Computed values

Compound & Space group & Functional & Atomic volume [Å3/atom] & expt. \\
\hline
LiIrAl2 & Fm-3m & DFT-r2SCAN & 13.5 & volume = 13.54 Å³/atom (diffraction) \\
Cs2Rb2OCl2 & I4/mmm & DFT-r2SCAN & 36.5 & - \\
Fe9O10 & P-1 & r²SCAN+U & 10.6 & - \\
Lu5AgSe8 & P-1 & r²SCAN+rVV10 & 25.5 & - \\
Ba2Co2O5 & P-1 & r²SCAN+U & 14.9 & - \\
NaCa4SnSi2 & I4/mcm & DFT-r2SCAN & 28.4 & - \\
K2HfSe3 & Cmcm & DFT-PBE & 33.2 & - \\
NaMgSb & P4/nmm & DFT-PBE & 27.9 & volume = 27.57 Å³/atom (diffraction) \\
NaScF4 & P3 & DFT-r2SCAN & 10.5 & NaScF4 (P31): volume = 12.50 Å³/atom (293 K, diffraction) \\
B19 WIr & Pmma & DFT-PBE & 15.2 & volume = 14.78 Å³/atom (diffraction) \\
Ta2Co3Ir & P-3m1 & DFT-PBE & 13.5 & - \\
UAsTe & P4/nmm & DFT-PBE & 25.4 & volume = 25.36 Å³/atom (diffraction) \\
Mn6PdAu2 & Immm & DFT-r2SCAN & 15.4 & - \\
ScNiC2 & P4/nmm & DFT-PBE & 10.3 & - \\
YBiSe3 & R3m & r²SCAN+rVV10 & 28.6 & - \\
TiRuBe2 & Fm-3m & DFT-r2SCAN & 11.3 & - \\